crystal & symmetry & method & calculated VBM–CBM gap [eV] & experiment \\
\hline
cubic K$_2$PtBr$_6$ & - & DFT-HSE06 & 2.10 & - \\
SrCuAsN & P4/nmm, no. 129 & DFT-r2SCAN & 0.00 & - \\
Tl2MoO4 & C2 & DFT-HSE06 & 3.91 & - \\
NaIn$_2$AlF$_6$ & Fm$\bar{3}$m, no. 225 & DFT-HSE06 & 4.23 & - \\
Zn$_2$VN$_3$ & Cmc2$_1$, no. 36 & DFT-HSE06 & 2.34 & Zn2VN3 (alloy, P63mc): band gap 2.15 eV (film, optical transmittance edge) \\
RbNbOCl$_4$ & C2, no. 5 & DFT-HSE06 & 3.73 & - \\
MoCo$_2$Al$_2$Ge$_3$ & P$\bar{1}$, no. 2 & DFT-r2SCAN & 0.00 & - \\
vacancy-ordered double perovskite Cs$_2$TiBr$_6$ & - & DFT-HSE06 & 2.76 & band gap 1.8 eV (indirect) \\
MgMnSeS & P4/nmm, no. 129 & DFT-HSE06 & 2.49 & - \\
K2NbO3(OH) & Cm & PBE0 & 4.38 & - \\
MoTe$_3$SeI & P$\bar{1}$, no. 2 & rev-vdW-DF2 & 0.73 & - \\
SrSc$_2$Te$_4$ & P2/m, no. 10 & DFT-HSE06 & 0.93 & - \\
ScTiNbO6 & P42nm & DFT-r2SCAN & 2.55 & - \\
orthorhombic Cs1 Cu1 Mg2 Te3 & Ama2 & r2SCAN+rVV10 & 1.27 & - \\
H3BO3 & R-3 & DFT-HSE06 & 7.93 & - \\
Ti3C2 & Immm & DFT-PBEsol & 0.00 & - \\
RbGeICl$_2$ & Cm, no. 8 & DFT-HSE06 & 1.38 & - \\
BeTiO$_3$ & R$\bar{3}$c, no. 167 & DFT-HSE06 & 4.04 & - \\
Ac3O4Br & Cm & DFT-HSE06 & 4.25 & - \\
RbAg3Nb4O12 & C2/m & DFT-HSE06 & 3.33 & - \\
Bi2Te3 & R-3m & HSE06+D3 & 0.63 & band gap 0.15 eV (rhombohedral tetradymite, spectroscopy) \\
Li$_2$PdH$_2$ & I4/mmm, no. 139 & DFT-HSE06 & 0.00 & - \\
Cu$_2$CdO$_2$ & I4$_1$/amd, no. 141 & DFT-HSE06 & 1.44 & - \\
Sr$_4$N$_2$Te & P2/m, no. 10 & DFT-HSE06 & 0.66 & - \\